DD-r2SCANH+SOC gives BiTaO4 (space group P2/c) a theoretical energy gap of 3.79 eV. Measurements on BiTaO4 (phase not stated) find a band gap of 2.6 eV.
HSEsol predicts that Ru2Rh (space group P-6m2) has a theoretical energy gap of 0.00 eV.
r2SCAN50 gives LiGaSe2 (space group P-4m2) a theoretical energy gap of 5.02 eV. In the lab, LiGaSe2 (Pna21) shows a band gap of 3.13 eV (295 K, optical transmittance).
HSE06 gives Sc3GeC (space group Pm-3m) a theoretical energy gap of 0.00 eV.
HSE06 gives Rb2LiIrBr6 (space group P-3m1) a theoretical energy gap of 3.05 eV.
LDA gives CaMnF6 (space group R-3) (-4.5% uniaxial strain along [0001], other dimensions held) a theoretical energy gap of 2.45 eV.
HSE06+D3(BJ) predicts that CdI2-type SiS2 (space group P-3m1) has a theoretical energy gap of 2.22 eV.
GW (G0W0 from PBEsol) predicts that Li6BiSb (space group P4/mmm) (1 + 1 superlattice) has a theoretical energy gap of 0.97 eV.
PBEsol0 predicts that BaGa2S2Se2 (space group Cccm) (on the lattice of BaAl2S2Se2) has a theoretical energy gap of 3.90 eV.
revPBE0 gives Cs2Ga2As2O (space group C2/m) a theoretical energy gap of 2.36 eV.
HSE06 predicts that Rb2CrF5 (space group P4/mmm) has a theoretical energy gap of 5.13 eV.
QSGW predicts that wurtzite GaP (space group P6_3mc) has a theoretical energy gap of 2.46 eV. In the lab, GaP (P63mc) shows a band gap of 2.19 eV (nanostructure, film, 10 K, photoluminescence excitation).
HSE06 predicts that ZrRhNiCu (space group Pmmm) has a theoretical energy gap of 0.00 eV.
HSE06 gives LaTiRh2Zn (space group I-4m2) (on the lattice of LaTiPt2Zn) a theoretical energy gap of 0.00 eV.
CAM-B3LYP+SOC predicts that MgZnHgO3 (space group P2/m) has a theoretical energy gap of 4.99 eV.
GW (G0W0 from HSE06) gives Cu2CdGeS2Se2 (space group Fmm2) a theoretical energy gap of 1.10 eV.